Calculated properties

WC run on MnS (R-3m) finished: maximum atom-resolved spin moment = 4.061 μ_B [measured: MnS (α, Fm-3m): ordered moment = 5 μB (for Mn, low temperature, neutron diffraction)]
GGA-PBEsol run on Sc4InN5 (Immm) finished: cell volume per atom = 11.5 Å^3/atom
PET-MAD-S 1.6 (machine-learned potential) run on CaGe6N8 (Imm2) finished: bulk modulus = 89 GPa
PBE+D4 run on HgIn (R-3m) finished: calculated band gap = 0.00 eV [measured: band gap = 0 eV (a metal, no gap)]
r²SCAN run on Li4Cd2SnGeS8 (Pm), under 0.5 GPa pressure finished: calculated band gap = 2.64 eV
PBE+D3(BJ) run on ZrCl4 (C2/c), on the lattice of TiCl4 finished: static dielectric constant = 6.7
GGA-PBE run on Mn2Fe2PdNi3 (Pmmm), +1.5% uniaxial deformation along [010] finished: cell length a = 3.527 Å, b = 3.832 Å, lattice constant c = 7.416 Å, density = 8.350 g/cm³, average distance from each atom to its closest neighbor = 2.530 Å, smallest first-neighbour distance of nickel = 2.492 Å
PET-OMAD-S (machine-learned potential) run on ε-TaN (P-62m), (0001)-plane biaxial strain: +2% finished: cell volume per atom = 11.6 Å^3/atom [measured: unstrained TaN (P-62m): volume = 11.34 Å³/atom (diffraction)]